First-principles data

K3 S4 Sb1 (space group I$\bar{4}$3m) | HSE06 | calculated E$_{g}$ (direct) 3.50 eV
Ge1 H4 (space group I4/mmm) | r2SCAN+D4 | cell volume per atom 9.2 A^3/atom
Pt3 Y7 (space group P6$_{3}$mc) | r2SCAN | heat of formation -0.89 eV/atom
Mn1 Ni1 Pd1 (space group I4mm) | r2SCAN | maximum local moment m$_{max}$ 3.81 Bohr magnetons | μ_0M_s 0.00 T | Fermi-level spin polarization magnitude 0.0 % | min(E$_{non}$-FM) − E$_{FM}$ -22 meV per magnetic atom
Hg1 Pb1 Pd1 (space group I4/mmm) | r2SCAN | mass per unit volume 11.94 g/cc | energy above the lowest-energy combination of other phases 0 meV atom⁻¹ | atomization energy per atom 2.67 eV/atom | total density of states (TDOS) at E$_{F}$ 0.35 per eV per atom
I3 Tl1 V1 (space group P6$_{3}$/mmc) | r2SCAN+rVV10 | heat of formation -0.75 eV/atom
As2 Ge1 Ni1 O6 (space group R3) | r2SCAN+rVV10 | bulk modulus B$_{0}$ 52 GPa
Fe1 Nb2 O6 (space group P1) | r2SCAN+U | heat of formation -2.64 eV/atom
Br1 Cl1 Ti1 (space group C2/m) | r2SCAN | heat of formation -1.58 eV/atom
Au1 Ba2 Li1 P2 (space group P$\bar{6}$m2) | r2SCAN+rVV10 | calculated band-gap energy 0.00 eV
B3 P1 (space group R$\bar{3}$m) | r2SCAN | net magnetic moment μ 0.00 μ_B/atom
Lu1 Pb3 (space group Pmma) | r2SCAN | cell volume per atom 29.0 A^3/atom
K5 Ni2 O6 (space group C2/m) | r2SCAN | mass per unit volume 3.10 g/cc | energy above the lowest-energy combination of other phases 29 meV atom⁻¹ | atomization energy per atom 3.66 eV/atom
B1 Fe1 Zr1 (space group P4/nmm) | PBE | heat of formation -0.50 eV/atom
Br4 Cl2 Tc1 V1 (space group C2) | r2SCAN+U | heat of formation -0.98 eV/atom
C1 F1 K3 O3 (space group R$\bar{3}$c) | r2SCAN | cell volume per atom 16.0 A^3/atom [observed: volume = 16.27 Å³/atom (diffraction)]